vdW-DF-C09 gives the (001) surface of Ca2MoN3 (space group P-1) (11.8 Å film) (remark: doubtful: it includes the strain energy of another functional's geometry) a surface energy γ of 1.16 J/m2.
DFT (r2SCAN) predicts that CrCoGe (space group P63/mmc) has a cell parameter a of 4.051 Å and a c-axis lattice parameter of 5.301 Å. When it is measured, a = 4.092, c = 5.145 Å (300 K, diffraction).
hybrid DFT (HSE06) gives the (10-10) trigonal Hf2Pd3In surface (space group P-3m1) (8.0 Å film) a theoretical electronic band gap of 0.00 eV.
SevenNet-0 (machine-learned potential) predicts that Pd2AuCu2 (space group Cmcm) has a bulk modulus K of 150 GPa.
hybrid DFT (HSE06) predicts that tetragonal Ti4MoC4 (space group I4/m) (remark: doubtful: it includes the strain energy of another functional's geometry) has a formation energy per atom of -0.84 eV per atom.
DFT (LDA) predicts that the (100) surface of FeRhNi2 (space group I4/mmm) (8.9 Å film) (remark: doubtful: it includes the strain energy of another functional's geometry) has a surface energy γ of 2.82 J/m2.
DFT-PBEsol gives a niobium atom occupying a tungsten lattice site (Nb(W)) in a sheet of Ag2WSe4 (1 in 4) a workfunction of 5.51 eV.
DFT-PBEsol gives a neutral Hf vacancy (next to 6 Hf, 1 Sc and 5 Zr) in Sc3Hf4Zr4 (space group P-1) (44-atom cell, from the pure elements) a defect formation energy of 2.15 eV.
r2SCAN+D3(BJ)-ATM gives orthorhombic UMoC2 (space group Pnma) a formation energy per atom of -0.41 eV per atom.
WC gives the (001) tetragonal PtCu surface (space group I4_1/amd) (3.8 Å film) a theoretical electronic band gap of 0.00 eV.
DFT (LDA) predicts that Pd5BiSe (space group P4/mmm) has a near-Fermi-level density of states (DOS, window half-width ≈ 0.4 eV) of 0.617 states/eV per atom.
DD-r2SCANH predicts that Ca2Nb2O7 (space group C2/m) has a theoretical maximum bandgap in the neighbourhood of the Fermi energy of 7.248 eV and a theoretical HOMO-LUMO energy gap ΔEHL of 7.248 eV. When Ca2Nb2O7 (phase not stated) is measured, the band gap is 4.3 eV (powder).
GAM predicts that the (001) monoclinic Ag2Zn3Ga2 surface (space group C2/m) (13.0 Å film) has a workfunction of 4.22 eV.
PET-OMAD-S (machine-learned potential) predicts that tetragonal LaCu2 (space group I4_1/amd) (remark: doubtful: it relaxed to a cell whose proportions differ from the given one's by over 8%) has a V/N of 20.3 A^3/atom. Experiment gives LaCu2 (P6/mmm) a volume of 20.76 Å³/atom (diffraction).
hybrid DFT (HSE06) predicts that the (11-20) rhombohedral Al5As2Sb3 surface (space group R3m) (4.2 Å film) has an average nearest-neighbour interatomic distance of 2.504 Å, a slab thickness between the outermost nuclei of 2.890 Å and a shortest nearest-neighbor distance of 2.390 Å.
r2SCAN+D3(BJ)-ATM gives a neutral yttrium self-interstitial (Y(i)) in tetragonal Y2AuIn8 (space group P4/mmm) (33-atom cell, from the pure elements) (remark: doubtful) a defect formation energy of -0.09 eV.